Computed values

Ga2SeTe2 [Cc]
functional: r2SCAN+rVV10
computed least direct gap with spin-orbit coupling: 0.96 eV
observed: Ga2SeTe2 (defect zincblende with ordered vacancy planes, F-43m): band gap = 1.22 eV (optical transmission and reflectance)

O10PbSiTeZn4 [Pnma]
functional: DFT (r2SCAN)
computed least direct gap with spin-orbit coupling: 3.19 eV

AgLaRaTe3 [Cmcm]
functional: r2SCAN+rVV10
computed least direct gap with spin-orbit coupling: 1.47 eV

Cl4PbSn [P21/c]
functional: r2SCAN+rVV10
computed least direct gap with spin-orbit coupling: 2.12 eV

GaI2In [R-3m]
functional: r2SCAN+rVV10
computed least direct gap with spin-orbit coupling: 1.25 eV

Cs2F7TlZn2 [I4/mmm]
functional: DFT (r2SCAN)
computed least direct gap with spin-orbit coupling: 4.94 eV

Tl2HfI2Cl4 [C2/m]
functional: r2SCAN+rVV10
computed least direct gap with spin-orbit coupling: 3.09 eV

Cl6GeInTl [P312]
functional: r2SCAN+rVV10
computed least direct gap with spin-orbit coupling: 3.19 eV

In4SnBr6 [P4/mnc]
functional: r2SCAN+rVV10
computed least direct gap with spin-orbit coupling: 1.80 eV

SrSbSe3 [P212121]
functional: r2SCAN+rVV10
computed least direct gap with spin-orbit coupling: 0.71 eV

AcNb2O7Rb [P4/mmm]
functional: DFT (r2SCAN)
computed least direct gap with spin-orbit coupling: 2.18 eV

BaCl9Cs3Hg2 [P-3m1]
functional: r2SCAN+rVV10
computed least direct gap with spin-orbit coupling: 1.80 eV

Sr2BiGaO6 [I4/m]
functional: DFT (r2SCAN)
computed least direct gap with spin-orbit coupling: 1.02 eV

I4Rb2Se [I4/mmm]
functional: r2SCAN+rVV10
computed least direct gap with spin-orbit coupling: 1.66 eV

RaIn2I8 [C2/m]
functional: r2SCAN+rVV10
computed least direct gap with spin-orbit coupling: 2.06 eV

barium tungstate-II
functional: DFT (r2SCAN)
computed least direct gap with spin-orbit coupling: 4.13 eV

Br6IrK2Tl [R-3]
functional: r2SCAN+rVV10
computed least direct gap with spin-orbit coupling: 1.69 eV

Br2PoPt [P21/m]
functional: r2SCAN+rVV10
computed least direct gap with spin-orbit coupling: 0.99 eV

As2Hg [P-3m1]
functional: r2SCAN+rVV10
computed least direct gap with spin-orbit coupling: 1.03 eV

AcILiN [R3m]
functional: r2SCAN+rVV10
computed least direct gap with spin-orbit coupling: 2.36 eV

RbPa2SbS8 [Cm]
functional: r2SCAN+rVV10
computed least direct gap with spin-orbit coupling: 0.97 eV

TlAgCeCl6 [P-31c]
functional: r2SCAN+rVV10
computed least direct gap with spin-orbit coupling: 0.50 eV

F8GaKSn2 [P-1]
functional: DFT (r2SCAN)
computed least direct gap with spin-orbit coupling: 4.17 eV

Bi2O4Ra [C2/m]
functional: r2SCAN+rVV10
computed least direct gap with spin-orbit coupling: 2.85 eV

LiPaS3 [C2/m]
functional: r2SCAN+rVV10
computed least direct gap with spin-orbit coupling: 1.90 eV

BiCs2O6Pa [Fm-3m]
functional: DFT (r2SCAN)
computed least direct gap with spin-orbit coupling: 1.50 eV

Li4TlSbO6 [C2]
functional: DFT (r2SCAN)
computed least direct gap with spin-orbit coupling: 2.84 eV

AcF4H [Cmcm]
functional: DFT (r2SCAN)
computed least direct gap with spin-orbit coupling: 7.89 eV

LiTe2Tl [I-42d]
functional: r2SCAN+rVV10
computed least direct gap with spin-orbit coupling: 0.79 eV

F6PbSnTl2 [P1]
functional: DFT (r2SCAN)
computed least direct gap with spin-orbit coupling: 3.40 eV

Cl4In2NaTl [P2/m]
functional: r2SCAN+rVV10
computed least direct gap with spin-orbit coupling: 1.42 eV

Br6KRb2Sb [P21/c]
functional: r2SCAN+rVV10
computed least direct gap with spin-orbit coupling: 3.14 eV